Calculated properties

At the N12 level, YbPt2Si2 in I4/mmm shows a DOS within ~0.2 eV of E<sub>F</sub> of 0.579 states/eV per atom. Experiment gives AgAlSe2 (I-42d) a density of 5.07 g/cm³ (chalcopyrite, X-ray) and a = 5.968 Å. At the DFT-r2SCAN level, chalcopyrite AgAlSe<sub>2</sub> shows a mass per unit volume of 4.947 g/cm³, an average distance from each atom to its closest neighbor of 2.462 Å, a unit cell dimension a of 5.997 Å, a cell parameter along the c axis of 10.93 Å and an avg. NN distance at the Se site (4 neighbors) of 2.529 Å. At the DFT (LDA) level, tetragonal K<sub>2</sub>AlGaSe<sub>4</sub> in #82 shows an effective mass of electrons of 0.25 m₀. According to DFT-r2SCAN, tetragonal HfZrTa<sub>2</sub>V<sub>4</sub>Ge<sub>4</sub> in #107 has a mass per unit volume of 9.842 g/cm³, an average distance from each atom to its closest neighbor of 2.608 Å, a unit cell dimension a of 5.142 Å, a cell parameter along the c axis of 14.37 Å, an average distance d<sub>avg</sub> from Hf to the 5 nearest atoms of 2.703 Å and an average distance d<sub>avg</sub> from Zr to the 5 nearest atoms of 2.705 Å. Experiment gives unstrained CuAlSe2 (chalcopyrite, I-42d) a band gap of 2.71 eV. At the r2SCAN+D3(BJ) level, CuAu-ordered CuAlSe<sub>2</sub> in #115 (uniaxial strain ∥ [110]: +0.8%) shows a calculated direct gap E<sub>g</sub>,dir of 1.556 eV. At the MACE-MPA-0 (machine-learned potential) level, BaPdSn2 in R-3m shows a compression modulus of 41 GPa. According to SevenNet-l3i5 (machine-learned potential), In2Al2N3As in Pmm2 (remark: doubtful: it relaxed to a cell whose proportions differ from the given one's by over 8%) has an enthalpy of formation of -0.4 eV/atom. At the DFT-HSE06 level, orthorhombic Rb<sub>2</sub>K<sub>3</sub>AgO<sub>2</sub>Te in #25 shows a V/N of 32 Å³ per atom. According to r2SCAN-L, In2Al2N3Sb in Pm (+3% biaxial strain in the (100) plane) has a V/N of 17 Å³ per atom. At the DFT-r2SCAN level, MoRh in Cmmm shows a mass per unit volume of 11.25 g/cm³, an average distance from each atom to its closest neighbor of 2.585 Å, a unit cell dimension a of 6.405 Å, a lattice constant b of 6.616 Å, a cell parameter along the c axis of 2.770 Å and an avg. NN distance at the Mo site (11 neighbors) of 2.716 Å. According to DFT-HSE06, tetragonal LaAuAl<sub>3</sub> in #107 (remark: doubtful: it includes the strain energy of another functional's geometry) has an enthalpy of formation of -0.7 eV/atom. At the r2SCAN+SOC level, rhombohedral Hf<sub>2</sub>GaC in #166 (remark: doubtful: it includes the strain energy of another functional's geometry) shows an enthalpy of formation of -0.9 eV/atom.